Computed values

When a neutral gallium-site vacancy (site 1 of 2) in Ga2YN3 (P3m1) (24-atom cell, from the pure elements) is calculated with PBE, the formation enthalpy is 6.42 eV.
When the (100) surface plane of ordered MoAs0.5P0.5 (Pmn21) (8.3 Å film) is calculated with LDA (remark: doubtful: it includes the strain energy of another functional's geometry), the E_surf is 2.20 J m-2.
We ran PET-MAD-S 1.6 (machine-learned potential) on the (10-10) surface of ZrNbC2 (R-3m) (4.6 Å film) and found that its E_surf is 3.73 J m-2.
When the (11-20) surface plane of ordered GaP0.6As0.4 (R3m) (7.9 Å film) is calculated with PET-MAD-S 1.6 (machine-learned potential), the E_surf is 0.77 J m-2.
When Zn2CdMgSe4 (P3m1) is calculated with PBE0@PBE, the calculated band gap is 2.68 eV.
When GaSe (P-6m2) is measured, the ionisation energy is 5.4 eV (ultraviolet photoemission in ultrahigh vacuum). When a sheet of β-GaSe (P63/mmc) (2 layers) is calculated with LDA, the ionisation energy is 5.52 eV.
When a neutral selenium-site vacancy (site 2 of 5) in Mo2W2S3Se5 (Pm) (24-atom cell) is calculated with rev-vdW-DF2, the calculated widest band gap in the vicinity of the Fermi level is 0.236 eV and the calculated ε(lowest unoccupied) − ε(highest occupied) is 0.236 eV.
When HfB2 (P6/mmm) is measured, the work function is 3.85 eV. When the (11-20) surface plane of AlB2-type HfB2 (7.8 Å film) is calculated with LDA, the electron work function is 4.53 eV.
When the (001) surface plane of diamond cubic Si (5.4 Å film, hydrogen-capped) is calculated with PBE, the ionisation energy is 5.39 eV.
When the (010) surface plane of Ga3AsSb2 (Imm2) (19.0 Å film) is calculated with r2SCAN, the mean NN distance is 2.523 Å, the separation of the film's two opposite outermost atomic planes is 17.42 Å and the minimum interatomic distance is 2.428 Å.
We ran r2SCAN on a neutral aluminum-on-titanium antisite in Al3Ag3TaTi (Pmm2) (32-atom cell, from the pure elements) (remark: doubtful: it includes the strain energy of another functional's geometry) and found that its formation enthalpy is -0.19 eV.
We ran r2SCAN on the (010) surface of HfZr3O8 (Immm) (3.5 Å film) and found that its E_surf is 2.16 J m-2.
When LuSi2NbO8 (I-4m2) is calculated with WC, the effective mass of electrons is 2.10 m₀.
When a cadmium-for-gallium substitution (site 3 of 3) in ordered In0.25Ga0.75P (R3m) (under +3% of biaxial strain in the (0001) plane ({111} on the underlying cubic axes), 1 in 12) is calculated with PBEsol, the calculated widest band gap in the vicinity of the Fermi level is 0.606 eV and the calculated ε(lowest unoccupied) − ε(highest occupied) is 0.000 eV.
We ran PBE on the (100) surface plane of ordered Ge0.5Si0.5O2 (Cmmm) (6.1 Å film) and found that its E_vac − E_CBM is 5.06 eV.
We ran PET-MAD-S 1.6 (machine-learned potential) on a sulfur-for-selenium substitution (site 3 of 3) in ordered HfSe1.5Te0.5 (P3m1) (1 in 12) (remark: doubtful: it includes the strain energy of another functional's geometry) and found that its substitution energy E_sub is -0.39 eV.
In experiments on GeS (Pnma), a = 10.494, b = 3.642, c = 4.305 Å (orthorhombic layered, single crystal, 300 K, single-crystal XRD, on the paper's own axes) and the density is 4.24 g/cm³ (orthorhombic, single crystal, calculated from X-ray cell). We ran rev-vdW-DF2 on orthorhombic GeS (Pnma) and found that its a is 10.56 Å, its unit-cell parameter b is 3.685 Å, its cell parameter along the c axis is 4.278 Å, its theoretical density is 4.176 g/cm3, its mean NN distance is 2.461 Å and its mean spacing of neighbouring layers is 5.282 Å.
When a neutral potassium-site vacancy in VSc3KP4 (P-43m) (36-atom cell, from the pure elements) is calculated with LDA, the formation enthalpy is 2.04 eV.
When the (001) surface plane of CuSr2O3 (Immm) (6.3 Å film) is calculated with PBEsol, the mean NN distance is 2.132 Å, the separation of the film's two opposite outermost atomic planes is 3.852 Å and the minimum interatomic distance is 1.926 Å.
We ran r2SCAN on the (010) surface plane of Pb6SeS5 (C2/m) (12.8 Å film) and found that its ionisation energy is 4.76 eV.
We ran PBEsol on an indium-for-palladium substitution (9-fold site) in NiPd2IrGe2 (P4/nmm) (12.5% In) and found that its a is 3.798 Å, its cell parameter along the c axis is 12.27 Å, its mean dopant–nearest-neighbour distance is 2.595 Å and its volumetric strain based on volume per atom is 2.452 %.
When GaInAsSb (R3m) is calculated with PBE, the density of states within about 0.2 eV of the Fermi energy is 0.117 states/eV per atom.
In experiments on C (graphene monolayer, P63/mmc), the work function is 4.4 eV (monolayer, UPS). When a sheet of rhombohedral graphite (C) (R-3m) (4 layers) is calculated with LDA (remark: doubtful), the electron work function is 4.52 eV.
When a mercury-for-cadmium substitution in defect chalcopyrite Al2CdTe4 (I-4) (1 in 5) is calculated with LDA, the a is 6.066 Å, the cell parameter along the c axis is 11.73 Å, the average of the 4 shortest interatomic distances from the doping site is 2.799 Å and the volumetric strain based on volume per atom is -0.024 %.
When SnNbVS6 (Cm) is calculated with PBE+D3(BJ), the mean spacing of neighbouring layers is 5.585 Å.
When Hf4ZnMgN6I2 (I4/mmm) is calculated with PET-OMat-S (machine-learned potential), the bulk modulus K is 112 GPa.
When a neutral selenium self-interstitial in Hg6SeTe5 (P3m1) (36-atom cell) is calculated with PBE+D3(BJ), the calculated ε(lowest unoccupied) − ε(highest occupied) is 0.072 eV.
We ran r2SCAN on the (100) surface plane of InScLi2O4 (I-4m2) (8.5 Å film) and found that its ionisation energy is 5.45 eV.
When the (100) surface plane of polar orthorhombic ZrO2 (7.9 Å film) is calculated with PBEsol, the separation of the film's two opposite outermost atomic planes is 7.144 Å.
When a neutral cobalt-on-iron antisite in Ni4PtCo2Fe (P-4m2) (32-atom cell, from the pure elements) is calculated with PET-OMat-S (machine-learned potential), the formation enthalpy is 0.20 eV.
When a neutral platinum-site vacancy in PtSeTe (P3m1) (27-atom cell, from the pure elements) is calculated with PBE (remark: doubtful: it includes the strain energy of another functional's geometry), the formation enthalpy is 1.34 eV.
We ran optB88-vdW on a film with its surfaces parallel to the (001) planes of CoP (about 11 Å thick, with B for the outermost P) and found that its electron work function is 5.10 eV.